Te2O2SeS (Pm, #6), biaxially strained by -1% in the (001) plane | HSE06+D3 | calculated E_g: 2.40 eV
C (C2/m) | PBEsol | electron effective mass: 0.45 m₀ [experiment: C (diamond, Fd-3m): electron mass 0.386 m_e (single crystal, conductivity, time-resolved cyclotron resonance)]
tetragonal VLaO4 (I4_1/amd, #141), +2.25% biaxial strain in (001), no Poisson relaxation | HSE06+BSE (remark: doubtful) | electron–hole binding energy of the lowest direct excitonic state: 1.184 eV | energy of the first bright exciton: 4.023 eV | index of refraction at 589 nm (excitons included): 2.084
inverse spinel Fe2MgO4 (Imma, #74) | HSE06 | calculated E_g: 2.72 eV
Y4La4Ba (I4/mmm, #139) | PBEsol | elastic constant C33: 48.62 GPa | elastic constant C44: 29.13 GPa | polycrystalline Poisson's ratio ν (Hill average): 0.231 | isotropic aggregate V_P: 3.146 km/s | polycrystalline shear wave velocity: 1.860 km/s | Debye temperature from elastic constants: 189.2 K
Ag2AsOF5 (Imm2, #44) | SevenNet-0+D3(BJ) (machine-learned potential) | atomic volume: 17.4 Å^3/atom
CoV (Pm-3m, #221), uniaxially strained by +1.5% along [111] | WC | calculated E_g: 0.00 eV
ZnCdSe4 (P21/c), +4.5% shear strain between [001] and [010] | PBEsol (remark: doubtful) | electron effective mass: 0.28 m₀
ordered MoTe1.25S0.75 (Cm, #8) | PET-OMat-S (machine-learned potential) (remark: doubtful: it includes the strain energy of another functional's geometry) | formation energy from the elements: -0.48 eV/atom
IrNb (P4/mmm, #123) | PBEsol | D(E) averaged from about 0.2 eV below to about 0.2 eV above E_F: 0.795 states/eV per atom | average v_F: 6.319 10⁵ m/s | Voigt–Reuss–Hill shear modulus: 117.4 GPa | E_Hill: 309.6 GPa | elastic constant C11: 471.2 GPa | elastic constant C12: 147.6 GPa [experiment: Young's modulus 268 GPa (L1_0)]
Ru7Ti2 (Fmmm, #69), uniaxially strained by +1% along [001] | CHGNet 0.3.0 (machine-learned potential) | strain energy: 0.718 meV per atom | σ (uniaxial, tension positive): 1.567 GPa
AgAlF6 (R-3, #148), uniaxially strained by -2% along [0001] | AM05 (remark: doubtful: the average over energy may be far from the value at the Fermi level itself, and can even change the other way) | D(E) averaged from about 0.2 eV below to about 0.2 eV above E_F: 1.330 states/eV per atom
Gd3S2F4 (I4/mmm) | PBEsol | cell parameter a: 3.869 Å | cell parameter along the c axis: 19.34 Å | ρ: 7.017 g/cm^3 | mean nearest-neighbor separation: 2.506 Å
AuMn3W2 (P6_3/mmc, #194) | PBEsol | incompressibility: 295 GPa
Sn2ZrS6 (P-31c, #163) | r²SCAN+D3(BJ) | cell parameter a: 6.366 Å | cell parameter along the c axis: 11.90 Å | ρ: 4.145 g/cm^3 | mean nearest-neighbor separation: 2.568 Å
Ce2AsCl2I (P4mm), +3% uniaxial strain along [001] | PBEsol | magnetization M: 0.30 Bohr magnetons per atom
ZnIr2Fe (P4/mmm, #123), +3% biaxial strain in (001), no Poisson relaxation | TPSS | magnetization M: 0.00 Bohr magnetons per atom
Rh4VMg3 (R-3m, #166) | SevenNet-0 (machine-learned potential) (remark: without LO-TO splitting) | maximum zone-center phonon frequency (no LO-TO splitting): 297 cm^-1
Sc4AsTe4 (I4/m, #87) | r²SCAN | ρ: 5.222 g/cm^3 | mean nearest-neighbor separation: 2.763 Å | cell parameter a: 9.066 Å | cell parameter along the c axis: 5.921 Å | avg. NN distance at the Te site (5 neighbors): 2.966 Å
GeSc2S4 (Fmmm) | r²SCAN | calculated E_g: 0.00 eV
Ni2Li2TeO6 (C2/m, #12) | PBEsol (remark: not the ground state) | atomic volume: 10.1 Å^3/atom
InAu2PdCo (P3m1, #156), uniaxial [0001] strain of +2%, laterally clamped | HSE06 | magnetization M: 0.00 Bohr magnetons per atom
CuTlSe (P4/nmm, #129) | TPSS (remark: doubtful: it includes the strain energy of another functional's geometry) | formation energy from the elements: -0.21 eV/atom [experiment: formation enthalpy -80.5 kJ/mol (298 K, EMF)]
Al4CO4 (Cmc2_1, #36) | HSE06 | atomic volume: 12.4 Å^3/atom [experiment: volume 12.46 Å³/atom (diffraction)]
AlCoMn2 (F-43m, #216), +1.5% biaxial strain in (110), no Poisson relaxation | MACE-MPA-0 (machine-learned potential) | strain energy: 4.974 meV per atom | mean in-plane stress σ_∥ (positive = tensile): 4.382 GPa
Al3Ti9C2N (P-3m1, #164), biaxially strained by -2.4% in the (10-10) plane | PBEsol | D(E) averaged from about 0.4 eV below to about 0.4 eV above E_F: 0.722 states/eV per atom | strain energy: 16.11 meV per atom | mean in-plane stress σ_∥ (positive = tensile): -7.781 GPa
VSn3S7Se (P3m1), -3% biaxial strain in the (0001) plane | MVS | magnetization M: 0.09 Bohr magnetons per atom
cubic perovskite VBaO3 | PBEsol | ρ: 6.537 g/cm^3 | mean nearest-neighbor separation: 2.120 Å | cell parameter a: 3.915 Å | avg. NN distance at the Ba site (12 neighbors): 2.768 Å [experiment: a = 3.943 Å (295 K, Rietveld analysis of diffraction data)]
Pt7MnSi2 (I4/mmm, #139) | PET-OMat-S (machine-learned potential) (remark: without LO-TO splitting) | maximum zone-center phonon frequency (no LO-TO splitting): 396 cm^-1
Nb4O5 (P4_2/nmc, #137), biaxially strained by -0.8% in the (110) plane | PET-OMat-S (machine-learned potential) | strain energy: 1.909 meV per atom | mean in-plane stress σ_∥ (positive = tensile): -2.895 GPa
Nb2FeS6 (Cc, #9) | HISS | highest spin magnetic moment among all atomic sites: 2.308 μB
Heusler Ni2MnSb (Fm-3m, #225) | r²SCAN | atomic volume: 13.7 Å^3/atom [experiment: volume 13.50 Å³/atom (diffraction)]